Computed values

[r²SCAN] Ir1 Os2 Re4 (P2_1/m, No. 11): states at Fermi level = 0.64 per eV per atom
[r²SCAN] O6 Pb1 Pt3 (Cmmm, No. 65): shear modulus = 59 GPa, Young's modulus = 161 GPa
[r²SCAN] Al3 Ca2 N19 Zr14 (P3m1, No. 156): volume = 12.1 Å³/atom
[r2SCANh] As1 Cs3 Te4 (Pnma, No. 62): calculated least direct gap = 1.40 eV, density = 4.34 g/cm³, energy above competing phases = 32 meV/atom
[r2SCAN+rVV10] Al1 K1 Te2 (I4/mcm, No. 140): formation energy = -0.95 eV/atom
[HSE06] ordered Ge0.5Si0.5Te (R3m, No. 160): calculated least direct gap = 0.82 eV
[r2SCAN+rVV10] ordered Cd0.5Zn0.5Sb (P2_12_12_1, No. 19): volume = 26.4 Å³/atom
[r²SCAN] Zr2Rh6B (Fm-3m): net magnetic moment = 0.00 μB/atom
[r²SCAN] Li3 O4 Ta1 (P2/c, No. 13): calculated band gap = 5.13 eV; vs expt.: Li3 O4 Ta1 (alloy, Fm-3m): band gap 4.65 eV
[r²SCAN] Al3 Li1 Sb2 Sn1 (Imm2, No. 44), temperature: 300, carriers: holes, doping: 19: polar phonon's effective energy = 35 meV, longitudinal modulus, as AMSET was given it = 98 GPa
[HSE06] O4 Sn1 Zr1 (Cmmm, No. 65), temperature: 300: lattice thermal conductivity along c at 300 K by the Boltzmann equation in HSE06 = 40.75 W/(m K)
[HSE06, with r2SCAN's spin-orbit correction] AlGe8Sb (Pmn21), wavelength: 940, thickness: 800, diameter: 10, bias: 2.8, gap: HSE06, bands: hse06: calculated band gap in the photodiode = 0.65 eV